First-principles data

triclinic C14H8BrFe2NO6S2 in P-1
functional: r²SCAN+rVV10
atomic volume: 12.5 Å³/atom

monoclinic Na3K2CsCl6 in C2/m
functional: r²SCAN+rVV10
atomic volume: 27.4 Å³/atom

BaIr2In9 in P6/mmm
functional: r²SCAN
atomic volume: 24.9 Å³/atom
observed: volume = 24.16 Å³/atom (293 K, diffraction)

triclinic C20H20N2NiO10 in P-1
functional: r²SCAN+rVV10
atomic volume: 8.9 Å³/atom

tetragonal Mo2EuNaO8 in I-4
functional: r²SCAN
atomic volume: 13.0 Å³/atom

K4HfTe4 in P42/nmc
functional: r²SCAN+rVV10
atomic volume: 41.1 Å³/atom

cubic Fr2AgCmBr6 in Fm-3m
functional: r²SCAN+rVV10
atomic volume: 36.0 Å³/atom

monoclinic IrRaCl6 in C2/c
functional: r²SCAN+rVV10
atomic volume: 27.6 Å³/atom

Sr3MnBr8 in C222
functional: r²SCAN+U+rVV10
atomic volume: 37.1 Å³/atom

monoclinic Zn2PbCs2Te4 in C2/m
functional: r²SCAN+rVV10
atomic volume: 36.0 Å³/atom

tetragonal Ga4PtRh in I41/amd
functional: r²SCAN
atomic volume: 17.0 Å³/atom

monoclinic InAu2Ba8 in C2/m
functional: r²SCAN
atomic volume: 45.1 Å³/atom

L12 NiFe3
functional: r²SCAN
atomic volume: 11.7 Å³/atom

triclinic C12H24CdCl6N4O2 in P-1
functional: r²SCAN+rVV10
atomic volume: 10.4 Å³/atom

monoclinic Pt2Rh5Mo2 in C2/m
functional: r²SCAN
atomic volume: 14.5 Å³/atom

monoclinic Mo6Ta in C2/m
functional: r²SCAN
atomic volume: 15.9 Å³/atom

tetragonal TaZrTlO6 in P42nm
functional: r²SCAN
atomic volume: 13.0 Å³/atom

hexagonal ZrSc6Y in P-6m2
functional: r²SCAN
atomic volume: 25.6 Å³/atom

orthorhombic Al3Ba2Ge in Pmm2
functional: r²SCAN
atomic volume: 30.1 Å³/atom

Sr2CrPaS6 in P21/c
functional: r²SCAN
atomic volume: 23.4 Å³/atom

Sc2SbSe in R-3m
functional: r²SCAN
atomic volume: 22.8 Å³/atom

cubic HgK2Po in Fm-3m
functional: r²SCAN+rVV10
atomic volume: 36.0 Å³/atom

orthorhombic Pt5Ni4Mn in Pmmm
functional: r²SCAN
atomic volume: 13.4 Å³/atom

trigonal V2AgS4 in P3m1
functional: r²SCAN+rVV10
atomic volume: 17.0 Å³/atom

orthorhombic Ac2O5C in Cmcm
functional: r²SCAN
atomic volume: 15.9 Å³/atom

monoclinic V3CaO8 in C2/m
functional: r²SCAN+U
atomic volume: 13.3 Å³/atom

KCm(NH2)4 in C2/c
functional: r²SCAN
atomic volume: 11.4 Å³/atom

LaPd3Au9 in C2/m
functional: r²SCAN
atomic volume: 18.6 Å³/atom

Cs2U3OsO12 in R-3m
functional: r²SCAN
atomic volume: 18.2 Å³/atom

orthorhombic BiPtPd2 in Pmma
functional: r²SCAN
atomic volume: 17.5 Å³/atom

Fr2LiH3 in Cmcm
functional: r²SCAN+rVV10
atomic volume: 24.5 Å³/atom

rhombohedral ZnHg3Cs2F12 in R-3m
functional: r²SCAN
atomic volume: 19.1 Å³/atom